First-principles data

formula; space group; system; theory; remark; result; observed
NbRu3O8; Cmmm; -3% uniaxial strain along [100]; MACE-MPA-0 (machine-learned potential); -; volume per atom 11.2 A^3/atom; -
Be₃GaPBi₂; P6̄m2; -; PET-MAD-S 1.6 (machine-learned potential); without LO-TO splitting; ω_max(Γ) 592 cm⁻¹; -
tetragonal copper monoiodide; -; -2% axial strain in the [110] direction; LDA; without LO-TO splitting; ω_max(Γ) 183 cm⁻¹; unstrained CuI (F-43m): highest zone-centre phonon = 126 cm⁻¹ (300 K, inelastic neutron scattering)
Zn₂CuO₃; P6₃mc; -; r2SCAN+rVV10; -; calculated VBM–CBM gap 0.00 eV; -
Sc2TaVO8; I-4; -; PBEsol; -; volume per atom 10.5 A^3/atom; -
Ru3Sb; Pmmn; -; MACE-MPA-0 (machine-learned potential); -; "Voigt–Reuss–Hill shear modulus 68.53 GPa; VRH Young's modulus 187.3 GPa; Poisson's ratio (Voigt–Reuss–Hill average) 0.366; speed of sound (longitudinal, polycrystalline) 5.249 km s⁻¹; transverse sound velocity vt of the polycrystalline aggregate 2.410 km s⁻¹; Debye characteristic temperature from elastic data 328.2 K"; -
CrNiAg₂F₇; Imma; -; r²SCAN; -; maximum site-projected spin moment 2.900 μ_B; -
In6AlP5As2; R3m; -1.5% biaxial strain in the (0001) plane; PET-OMat-S (machine-learned potential); -; volume per atom 25.9 A^3/atom; -
SbNbP₂Cl₂; P6̄m2; under an applied pressure of 2 GPa; r²SCAN; -; average DOS within approximately ±0.2 eV of the Fermi level 0.436 states/eV per atom; -
In₂PAs; Pmm2; biaxially strained by +1.5% in the (001) plane; PBEsol; -; "maximum first-shell P–neighbour separation r_max 2.575 Å; lattice strain perpendicular to the (001) planes -1.674 %"; -
Hf₃N₂O₃; Cmcm; under uniaxial strain of -2.25% in the [100] direction, other dimensions fixed; PBEsol; doubtful; strain energy per atom 7.520 meV atom⁻¹; -
ZnNaP; P4/nmm; -; PET-OMAD-S (machine-learned potential); -; enthalpy of formation -0.41 eV/atom; -
Zr₂SrBaO₆; Pmm2; -; LAK; doubtful; mh* (harmonic average over directions) 1.620 m_0; -
SnZnO2; P4mm; -; rVV10; -; enthalpy of formation -1.26 eV/atom; -
Ni₂GeSi; Pmn2₁; +1.5% axial strain in the [001] direction; PBEsol; -; "lattice parameter along the a axis 3.347 Å; b-axis lattice constant 5.251 Å; lattice constant c 5.699 Å; D_calc 7.232 g/cm^3; mean distance to the closest neighbouring atom 2.297 Å; d_min(Ni–first shell) 2.258 Å"; -
Ge2SbScSe5; P3m1; -; PBE0; -; calculated Eg (direct) 1.566 eV; -
cubic lanthanum aluminium oxide; -; -3% axial strain in the [111] direction; LDA; -; "strain energy per atom 12.88 meV atom⁻¹; uniaxial stress (tension positive) -13.06 GPa"; -
CaAg₂SiO₄; I4̄2m; -; r2SCAN+rVV10; -; calculated VBM–CBM gap 0.33 eV; -
MoInCsS₄; F4̄3m; -; SCAN; -; effective mass of electrons 0.98 m_0; -
KLaTi2O6; P4/mmm; P4/mmm order with 33% unlike pairs; PET-OMAD-S (machine-learned potential); -; volume per atom 11.9 A^3/atom; -
2H-indium monoarsenide; -; under +1.5% shear between [11̄00] and [112̄0]; LDA; -; calculated VBM–CBM gap 0.00 eV; InAs (wurtzite, P63mc): band gap = 0.44 eV (nanostructure, 300 K, polarized photocurrent spectroscopy)
NaLiTa2O6; R3; -; PBEsol; -; calculated Eg (direct) 3.326 eV; -
Sn₂InCuLi₄; R3̄m; -; PET-MAD-S 1.6 (machine-learned potential); -; volume per atom 17.3 A^3/atom; -
WNbS₂Se₂; -; atomically thin sheet, isotropic in-plane strain of +1.5%; PBEsol; -; "mean distance to the closest neighbouring atom 2.460 Å; thickness t measured between outermost atomic centres 3.203 Å; d_min(S–first shell) 2.403 Å; maximum first-shell S–neighbour separation r_max 2.474 Å"; -